First-principles data

* Ge₉Sn (#82): DFT-HSE06 formation energy from the elements 0.02 eV atom⁻¹
* MgBe12C5N2 (P-3m1): r2SCAN+rVV10 net magnetization 0.00 μB/atom
* NbGe2 (I4/mmm), no spin: DFT-r2SCAN formation energy from the elements -0.25 eV atom⁻¹; vs observed: NbGe2 (P6222): formation enthalpy -20.8 kcal/mol (298 K)
* PbF3 (R-3): HSE06+D3 net magnetization 0.00 μB/atom
* Hg₂N₈Ti₉Zn₂ (#164): DFT-r2SCAN ρ 7.36 g/cm3, formation energy with respect to competing phases 31 meV/atom, E_coh 5.51 eV atom⁻¹, density of states at the Fermi energy 0.47 per eV per atom
* F₃H₂LiMg₂O₂ (#156): r2SCAN+rVV10 volume 9.9 Å3/atom
* Be₄PdZn (#51): DFT-r2SCAN net magnetization 0.00 μB/atom
* CsF₁₂Rb₃V₄ (#194): DFT-HSE06 net magnetization 0.00 μB/atom
* Cs₂PdSn₄ (#68): r2SCAN+rVV10 ρ 4.78 g/cm3, formation energy with respect to competing phases 174 meV/atom, E_coh 3.09 eV atom⁻¹, density of states at the Fermi energy 0.70 per eV per atom
* Ba₂LiTe₃Tl (#64), (110)-oriented surface: r2SCAN+rVV10 γ_surf 0.39 J m-2
* MgO₆Ta₂ (#60): DFT-r2SCAN formation energy from the elements -3.13 eV atom⁻¹
* GaLiMgTe₄Zn (#82): HSE06+D3 formation energy from the elements -0.72 eV atom⁻¹
* Ba₂C₄LaN₈Na (#89): an estimate of Ce³⁺'s light (PBEsol ΔSCF and a learned potential's force constants, scaled to measurement) estimated photon energy of 5d → 4f emission from trivalent cerium 1.96 eV
* Ta8C7 (P-3m1), (0001) surface: DFT-r2SCAN E_ads(C) from r2SCAN 1.27 eV
* B₂BiFeO₆ (#148): DFT-HSE06 net magnetization 0.00 μB/atom
* Ge₃Zr₂ (#71), spin-unpolarized: DFT-r2SCAN calculated band gap Eg 0.00 eV
* N₄SrTh₃ (#166): DFT-r2SCAN B0 149 GPa
* ZnSiN2 (P-42c), (111) surface: DFT-r2SCAN (remark: may be polar) γ_surf 2.84 J m-2
* MgMo₂O₉Zn₂ (#11): DFT-r2SCAN elastic shear modulus 31 GPa, Young's modulus 77 GPa
* alpha-Co₂Si: r2SCAN, Reuss's bound at 300 K r2SCAN Reuss-averaged bulk modulus at 300 K 216.7 GPa
* NiPb₃ (#62): DFT-r2SCAN net magnetization 0.00 μB/atom
* Bi₄O₁₂Si₃ (#220): a learned potential, on slabs that it relaxed and DFT didn't mean surface energy γ of the equilibrium morphology (slabs relaxed by ML force field, not by DFT) 0.99 J m-2, fractional contribution of the dominant facet family to the Wulff surface area, using MLFF-relaxed rather than DFT-relaxed slabs 73 %, flatness of the Wulff construction from slabs optimized with a machine-learned interatomic potential and not with DFT 1, elongation of the equilibrium crystal shape from slabs relaxed with a machine-learned potential rather than DFT 1, Wulff particle sphericity Ψ (surface slabs relaxed by a machine-learning force field, not DFT) 0.94
* TlSe-type InGaTe2 (I4/mcm), no spin: DFT-r2SCAN formation energy from the elements -0.36 eV atom⁻¹
* Ba₃CrNb₃₂O₅₆ (#1): DFT-r2SCAN ρ 6.25 g/cm3, formation energy with respect to competing phases 9 meV/atom, E_coh 6.79 eV atom⁻¹